Task: estimate the PBEsol+D3(BJ) result for trigonal Se4 Sn3 Te2 (P-3m1) (+1% biaxial strain in the (0001) plane).
Answer: computed energy band gap 0.00 eV

Task: estimate the MACE-MPA-0 (machine-learned potential) result for monoclinic Ca1 O2 Zn1 (Cm).
Answer: formation energy -2.23 eV atom⁻¹

Q: What does r2SCAN give for MgCdW2O8 (P2) (+1.2% uniaxial strain along [001])?
A: The atomic volume is 11.9 Å^3/atom.

Task: estimate the optB88-vdW result for orthorhombic Se4 Ta1 V1 (Cmmm) (+1.5% uniaxial strain along [001]).
Answer: near-Fermi-level density of states (DOS, window half-width ≈ 0.2 eV) 0.706 states/eV per atom, electron spin polarization in an energy window around EF 73.53 % and maximum site-projected spin moment 1.680 μ_B

Q: What does PBEsol give for ScInN2 (R-3m)?
A: The atomic volume is 12.0 Å^3/atom.

Task: estimate the B3LYP result for LaScO3 (P3m1) (on the lattice of LaYO3).
Answer: computed energy band gap 5.26 eV
When unstrained LaScO3 (Pnma) is measured, the band gap is 6.0 eV (onset of optical conductivity).

Task: estimate the GLLB-SC result for Ge2SiN4 (R3m).
Answer: computed Eg (direct) 3.732 eV

Q: What does PBE give for tetragonal Se4 Ti1 Zr1 (P-4m2) (at 2 GPa) (remark: doubtful: the gap is so narrow that the bands may be crossed or inverted)?
A: The computed Eg (direct) is 0.125 eV.

Task: estimate the PET-MAD-S 1.6 (machine-learned potential) result for tetragonal Al1 In1 Sb2 (P-4m2) (-0.75% biaxial strain in the (001) plane).
Answer: lowest ω_opt(Γ) (< 0 if imaginary) 47.53 cm^-1

Q: What does PBE give for a two-dimensional structure of Se2 Sn1 Te2 Ti1 (on the lattice of HfSnSe2Te2)?
A: The ⟨dNN⟩ is 2.679 Å, the thickness between the outermost atoms is 3.292 Å and the mean bond length between the Ti site and its 6 nearest neighbours is 2.708 Å.

Task: estimate the MACE-MPA-0 (machine-learned potential) result for orthorhombic Au1 Hg1 Pb8 (C222) (+1.5% biaxial strain in the (010) plane).
Answer: ΔE vs. the undeformed cell 0.597 meV/atom and average in-plane stress (tensile positive) 0.209 GPa

Task: estimate the LDA result for triclinic H2 O5 S1 Zn1 (P-1) (-3.6% biaxial strain in the (100) plane).
Answer: directional harmonic mean hole mass ⟨1/mh*⟩⁻¹ 2.001 m₀

Task: estimate the rSCAN result for cubic Al1 Co1 Zn1 (F-43m).
Answer: near-Fermi-level density of states (DOS, window half-width ≈ 0.2 eV) 0.533 states/eV per atom and average Fermi velocity 5.708 10⁵ m/s

Q: What does LDA give for hexagonal Hg1 N1 P1 Sn1 (P-6m2)?
A: The near-Fermi-level density of states (DOS, window half-width ≈ 0.2 eV) is 0.705 states/eV per atom and the average Fermi velocity is 3.657 10⁵ m/s.

Q: What does PBE give for trigonal Al3 Ga2 In1 Sb6 (P31m) (-2.4% uniaxial strain along [0001])?
A: The average strain perpendicular to the loading direction is 0.468 %.

Task: estimate the r2SCAN result for tetragonal calcium titanium oxide (I4/mcm) (-2% uniaxial strain along [110]).
Answer: average strain perpendicular to the loading direction 0.400 %